| Formula | Symmetry | Theory | Remark | Result | observed |
|---|---|---|---|---|---|
| LiScAuTl | #216 | DFT-LDA | doubtful: the gap is so narrow that the bands may be inverted | hole effective mass (harmonic mean over directions) 0.360 m0 | - |
| MgTa2O6 (magnesium tantalate) | #12 | vdW-DF2 | doubtful | hole effective mass (harmonic mean over directions) 2.792 m0 | - |
| ordered SrTe0.75S0.25 | #221 | r²SCAN | - | hole effective mass (harmonic mean over directions) 0.405 m0; highest Γ-point phonon frequency of the simulation cell 145.6 cm⁻¹; ΔH_mix relative to SrS (Fm-3m) and SrTe (Fm-3m) 71.79 meV per atom | - |
| LiAg2BiCl6 | #146 | HLE16 | doubtful | hole effective mass (harmonic mean over directions) 2.461 m0 | - |
| Sn6SiS6O2 | Imm2 | r2SCAN+rVV10 | doubtful | hole effective mass (harmonic mean over directions) 0.745 m0 | - |
| CsPbSb | #160 | r²SCAN | - | hole effective mass (harmonic mean over directions) 0.285 m0 | - |
| PbTaNbO6 | #8 | r2SCAN+rVV10 | doubtful | hole effective mass (harmonic mean over directions) 0.725 m0 | - |
| ScTlSSe | #187 | r2SCAN+rVV10 | - | hole effective mass (harmonic mean over directions) 0.300 m0 | - |
| RbAg2Cl3 | Immm | r²SCAN | - | hole effective mass (harmonic mean over directions) 1.089 m0 | - |
| BeAg2I2Br2 | #42 | GFN1-xTB (tight binding) | - | hole effective mass (harmonic mean over directions) 1.227 m0; isotropic shear modulus μ (Hill approximation) 5.28 GPa; Hill-averaged Young's modulus 14.20 GPa; highest Γ-point phonon frequency of the simulation cell 541.0 cm⁻¹; ΔH_mix relative to BeAg2I4 (I-42m) and BeAg2Br4 (I-42m) -3.383 meV per atom; Poisson's ratio (Voigt–Reuss–Hill average) 0.345 | - |
| B4P2AsSb | #38 | r²SCAN | - | hole effective mass (harmonic mean over directions) 0.244 m0 | - |
| ordered Ba0.5Sr0.5As | #187 | r²SCAN | - | hole effective mass (harmonic mean over directions) 0.731 m0 | - |
| AgGeNO | #26 | r2SCAN+D3(BJ)-ATM | - | hole effective mass (harmonic mean over directions) 0.919 m0; highest Γ-point phonon frequency of the simulation cell 894.6 cm⁻¹ | - |
| InAl2P2As | #44 | r²SCAN | doubtful | hole effective mass (harmonic mean over directions) 0.536 m0 | - |
| Na2TiO3 | #44 | r²SCAN | doubtful | hole effective mass (harmonic mean over directions) 4.050 m0 | - |
| KPS | #11 | GGA-PBEsol | doubtful: the gap is so narrow that the bands may be inverted | hole effective mass (harmonic mean over directions) 0.416 m0 | - |
| BeAg2GeSe4 | #82 | r²SCAN | - | hole effective mass (harmonic mean over directions) 0.346 m0 | - |
| CaY2F8 | #12 | r2SCAN+D3(BJ) | - | hole effective mass (harmonic mean over directions) 5.641 m0 | - |
| KLaSe2 | P63/mmc | BEEF-vdW | - | hole effective mass (harmonic mean over directions) 1.270 m0; isotropic shear modulus μ (Hill approximation) 18.15 GPa; Hill-averaged Young's modulus 45.68 GPa; c11 62.29 GPa; c12 20.99 GPa | - |
| CaTeF6 | #12 | GGA-PBEsol | doubtful | hole effective mass (harmonic mean over directions) 1.338 m0 | - |
| ordered Cd0.25Zn0.75S0.75Se0.25 | #160 | GGA-PBEsol | - | hole effective mass (harmonic mean over directions) 0.303 m0; isotropic shear modulus μ (Hill approximation) 27.31 GPa; Hill-averaged Young's modulus 72.41 GPa; c11 110.8 GPa; c12 48.87 GPa | - |
| Sr2Ca2Zn2BiAs3 | Cm | r²SCAN | - | hole effective mass (harmonic mean over directions) 0.179 m0; highest Γ-point phonon frequency of the simulation cell 251.8 cm⁻¹; ΔH_mix relative to SrCaZnAs2 (Cmc21) and SrCaZnBi2 (Cmc21) 13.07 meV per atom | - |
| LiCa2AsO | #123 | GGA-PBEsol | - | hole effective mass (harmonic mean over directions) 0.133 m0; isotropic shear modulus μ (Hill approximation) 54.33 GPa; Hill-averaged Young's modulus 128.6 GPa; c11 152.2 GPa; c12 33.57 GPa | - |
| PbCd2S2Se | #36 | OFR2 | - | hole effective mass (harmonic mean over directions) 1.278 m0 | - |
| InAsS3 | #12 | r2SCAN+D3(BJ) | doubtful | hole effective mass (harmonic mean over directions) 0.672 m0 | - |
| ordered Ga0.8Al0.2Sb0.4As0.6 | #160 | HSE | doubtful: the gap is so narrow that the bands may be inverted | hole effective mass (harmonic mean over directions) 0.094 m0 | - |
| MgSiPAs | #9 | r2SCAN+D4 | - | hole effective mass (harmonic mean over directions) 0.320 m0 | - |
| SnPb2SiO8 | Immm | r²SCAN | - | hole effective mass (harmonic mean over directions) 1.620 m0 | - |
| Sr2TiPtO6 | #87 | SCAN+rVV10 | doubtful | hole effective mass (harmonic mean over directions) 1.674 m0 | - |
| Mg2BeHgS4 | #160 | GGA-PBEsol | - | hole effective mass (harmonic mean over directions) 0.648 m0; isotropic shear modulus μ (Hill approximation) 18.23 GPa; Hill-averaged Young's modulus 49.89 GPa; c11 85.36 GPa; c12 48.27 GPa | - |
| SrY2O4 (strontium yttrium oxide) | #227 | GGA-PBEsol | - | hole effective mass (harmonic mean over directions) 1.478 m0; isotropic shear modulus μ (Hill approximation) 41.10 GPa; Hill-averaged Young's modulus 110.3 GPa; c11 150.6 GPa; c12 99.56 GPa; c44 56.54 GPa | SrY2O4 (Pnma): shear modulus = 64 GPa (polycrystal, 99% dense, ultrasonic pulse-echo); SrY2O4 (orthorhombic, Pnma): Young's modulus = 162 GPa |
| KCu3Se2 | #164 | DFT-LDA | doubtful: it relaxed to a cell whose proportions differ from the given one's by over 8% | hole effective mass (harmonic mean over directions) 0.482 m0 | - |